First-principles data

Crystal; Space group; System; Functional; Remark; Result; measured
Ga7Al8BiSb16; P1, no. 1; -; HSEsol; -; "density 5.09 g/cm³; energy above competing phases 43 meV/atom"; -
CrGe8As7Te20; Cm, no. 8; -; r²SCAN+rVV10; the magnetic order is undecided; magnetic moment 0.08 μB/atom; -
Mg2In2Se5; P-3m1, no. 164; -; DFT-HSE06; -; calculated least direct gap 1.45 eV; -
Bi3AuO6; P2/m, no. 10; -; DFT-HSE06; -; calculated least direct gap 2.42 eV; -
antiperovskite La3AlN; Pm-3m, no. 221; -; DFT-r2SCAN; -; "density 5.74 g/cm³; energy above competing phases -64 meV/atom; cohesive energy 4.92 eV/atom; states at Fermi level 0.46 per eV per atom"; -
Nb2Se; P4/nmm, no. 129; -; optB86b-vdW; -; "density 7.76 g/cm³; energy above competing phases 9 meV/atom; states at Fermi level 0.65 per eV per atom"; -
chalcopyrite copper gallium ditelluride; I-42d, no. 122; -; DFT-r2SCAN; -; "shear modulus 28 GPa; Young's modulus 72 GPa"; Young's modulus 60.4 GPa (chalcopyrite, ultrasound)
ZnNiW2O8; P2/c, no. 13; -; r²SCAN+U; -; bulk modulus 169 GPa; -
LaPd2Ga; Pnma, no. 62; -; DFT-PBEsol; -; volume 19.2 Å³/atom; -
Ba2CuScO4; P4/mmm, no. 123; element: O, face: (1 0 1); DFT-r2SCAN; -; energy of a vacancy of O in a face 4.35 eV; -
double perovskite tricalcium tungstate; -; -; DFT-r2SCAN; -; volume 12.8 Å³/atom; volume 12.91 Å³/atom (diffraction)
YZrN2; R-3m; dilute Re solute; DFT-r2SCAN; -; "heat of solution of Re 2.31 eV; heat of solution of Re at saturation 2.31 eV; change of volume by one atom of Re -5.7 Å³"; -
SrAl2As2O7; R32, no. 155; -; DFT-r2SCAN; -; "density 3.63 g/cm³; energy above competing phases 1 meV/atom; cohesive energy 5.41 eV/atom"; -
Ba3BiO; Pm-3m, no. 221; -; r²SCAN+rVV10; -; volume 31.7 Å³/atom; -
Cs2Sn3I8; C2/m; -; DFT-HSE06; -; formation energy -0.90 eV/atom; -
W7Mo5; Cmmm; (041) surface; DFT-r2SCAN; -; surface energy 3.60 J/m2; -